Simulation summary

[PET-MAD-S 1.6 (machine-learned potential)] Cs2SiCl2F4 (I4/mmm), ε_biax = +0.5% in the (110) plane: E(ε) − E(0) = 0.005 meV/atom, avg. in-plane stress (+ = tension) = 0.037 GPa
[r2SCAN] CsCl-type ruthenium monoaluminide, -4.5% uniaxial deformation along [001] (remark: without LO-TO splitting): highest Γ-point phonon frequency = 338 cm-1
[EAM (force field)] TiAl2 (Cmmm): cell volume per atom = 17.1 Å³/atom; vs measured: volume 16.09 Å³/atom (diffraction)
[GW (G0W0@PBE)] barium aluminum tantalate (Fm-3m), Fm-3m starting geometry: calculated minimum direct band gap = 5.271 eV